According to HSE06, bismuth oxyselenide (Bi2O2Se) (I4/mmm, no. 139) has a volume of 18.4 Å³/atom. In the lab, Bi2O2Se (I4/mmm) shows a volume of 18.49 Å³/atom (diffraction).

According to PBEsol, As2 Ca1 Ce1 Pd2 (Pmma, no. 51) (-1.6% uniaxial strain along [001]) has a net moment of 0.03 μB/atom.

At the HSE06+D3 level, monoclinic benzene (C6H6) (at 1 GPa) shows a lattice constant a of 5.472 Å, a lattice constant b of 5.418 Å, a lattice constant c of 7.563 Å, a density of 1.234 g/cm³, a mean distance to the nearest neighbour of 1.082 Å and a shortest distance from H to its first shell of neighbours of 1.082 Å.

At the MGGAC level, AuSn4InSb4 (P2) (at 3 GPa) shows a density of states within about 0.2 eV of the Fermi level of 0.447 states/eV per atom.

According to r²SCAN, Co1 Se8 V4 (C2/m, no. 12) has a density of states within about 0.4 eV of the Fermi level of 0.434 states/eV per atom, a spin polarisation near the Fermi level of 83.49 % and a largest spin moment on one atom of 1.660 μB.

At the HSE06 level, Ti4InO3 (P63/mmc) (on the lattice of Ti4InN3) shows a computed band gap of 0.00 eV.

At the r²SCAN level, Bi1 Cd2 Cl1 (R3m, no. 160) (remark: without LO-TO splitting) shows a top optical phonon of 152 cm-1.

According to r2SCAN+rVV10, TiCoPtAl (F-43m) (+2.4% uniaxial strain along [001]) (remark: doubtful) has a volume of 14.0 Å³/atom.

At the PBEsol level, Fe2MnB2 (P4/mbm) shows an energy of formation of -0.34 eV/atom.

According to r²SCAN, TaCu2Al (P4/mmm) has a lowest optical phonon at the zone centre (negative if imaginary) of 134.9 cm⁻¹.

According to MACE-MPA-0 (machine-learned potential), Co1 Cu1 Mo1 (P2_1/m, no. 11) has a lowest optical phonon at the zone centre (negative if imaginary) of 109.8 cm⁻¹.

According to r²SCAN, Ni2 Se4 Si1 (Fd-3m, no. 227) has a volume of 18.8 Å³/atom.

According to r²SCAN, Ag1 Cu2 (C2/m, no. 12) has a density of 9.667 g/cm³, a mean distance to the nearest neighbour of 2.540 Å, a lattice constant a of 9.376 Å, a lattice constant b of 2.773 Å, a lattice constant c of 6.637 Å and a β of the conventional cell of 110.7 °.

At the MACE-MPA-0 (machine-learned potential) level, Mg2SeTe (Pmc21) (Pm order with 67% unlike pairs) (remark: doubtful: a label or description may not fit the structure that was computed) shows an energy relative to the P3m1 order of -13.48 meV/atom.

At the PET-MAD-S 1.6 (machine-learned potential) level, ScAg2GaS4 (P1) shows a bulk modulus of 56 GPa.

According to TPSS, Ta1 Ti1 W2 (Pm-3m, no. 221) (remark: doubtful: it includes the strain energy of another functional's geometry) has an energy of formation of 0.02 eV/atom.

According to PBEsol, gallium(III) telluride (Ga2Te3) (I4_1md, no. 109) has a lattice constant a of 7.652 Å, a lattice constant c of 11.74 Å, a density of 5.045 g/cm³ and a mean distance to the nearest neighbour of 2.596 Å. In the lab, Ga2Te3 (zinc blende, F-43m) shows a density of 5.57 g/cm³.

At the r²SCAN level, Ba1 Ge2 Ru2 (Fddd, no. 70) (-1.5% biaxial strain in the (010) plane) shows a lattice constant a of 6.381 Å, a lattice constant b of 10.71 Å, a lattice constant c of 12.43 Å, a density of 7.580 g/cm³, a mean distance to the nearest neighbour of 2.597 Å and a shortest distance from Ba to its first shell of neighbours of 3.461 Å.

According to HSE06, CoVAl (I4mm) has a density of states within about 0.2 eV of the Fermi level of 0.524 states/eV per atom and a mean Fermi velocity of 4.075 10⁵ m/s.

At the PBEsol level, Au3 Ba1 Sr1 (Amm2, no. 38) (at 6 GPa) shows a volume of 25.0 Å³/atom.

According to HSE06, Ba1 Ga5 Ir2 (Immm, no. 71) (+1.5% shear strain between [001] and [100]) has a density of states within about 0.2 eV of the Fermi level of 0.356 states/eV per atom.

At the HSE06 level, C2 P2 Ti3 V1 (P-3m1, no. 164) (+3.6% uniaxial strain along [0001], other dimensions held) shows a computed band gap of 0.00 eV.

According to MACE-MPA-0 (machine-learned potential), Cd5 S5 Se1 Sn1 (P3m1, no. 156) has a lowest optical phonon at the zone centre (negative if imaginary) of 35.01 cm⁻¹.

At the r2SCAN0 level, Cs1 Na1 S2 Zn1 (C2/c, no. 15) (+3% uniaxial strain along [100]) shows a computed band gap of 4.53 eV.

At the HSE06 level, CaSiN2 (P4/nmm) shows a computed band gap of 1.61 eV. Experimentally, CaSiN2 (orthorhombic, Pbca) has an optical gap of 4.16 eV (powder, diffuse reflection spectrum).

According to rev-vdW-DF2, skippenite (Bi2Se2Te) (+3.6% uniaxial strain along [0001]) has a volume of 31.4 Å³/atom. In experiments on unstrained Bi2Se2Te (R-3m), the volume is 29.43 Å³/atom (diffraction).

According to PET-MAD-S 1.6 (machine-learned potential), WAlS4 (C2/m) has a bulk modulus of 58 GPa.

At the SevenNet-0 (machine-learned potential) level, Ag2CaSiS4 (Pmn21) (-1.5% biaxial strain in the (001) plane) shows a volume of 23.6 Å³/atom.

According to BLYP, LiHfPd2 (Fm-3m) (on the lattice of MgHfPd2) has an elastic constant C44 of 21.46 GPa, a Poisson's ratio (Hill average) of 0.389, a longitudinal speed of sound in a polycrystal of 3.513 km/s, a transverse speed of sound in a polycrystal of 1.498 km/s and an elastic Debye temperature of 192.2 K.

At the PBEsol level, Pb3 Pd1 Sr1 (I4mm, no. 107) (remark: doubtful) shows a density of states within about 0.2 eV of the Fermi level of 0.366 states/eV per atom.

At the MACE-MPA-0 (machine-learned potential) level, Hg2 Pb2 S1 Te3 (C2/m, no. 12) shows a shear modulus (Hill average) of 11.56 GPa, a Young's modulus (Hill average) of 28.41 GPa, a Poisson's ratio (Hill average) of 0.229, a longitudinal speed of sound in a polycrystal of 2.042 km/s, a transverse speed of sound in a polycrystal of 1.211 km/s and an elastic Debye temperature of 125.2 K.

At the HSE06 level, N8 Si3 Zr3 (R3, no. 146) shows a computed band gap of 3.61 eV.